formula & space group & theory & result & observed \\
\hline
CrSbF$_{8}$ & Cmcm & r2SCAN+U & calculated density 3.71 g/cc; signed distance to the hull of all other phases (positive above) 17 meV atom⁻¹ & - \\
CaFe2P2 & I4/mmm & r2SCAN & cell volume per atom 16.0 Å^3/atom & volume 14.84 Å³/atom (diffraction) \\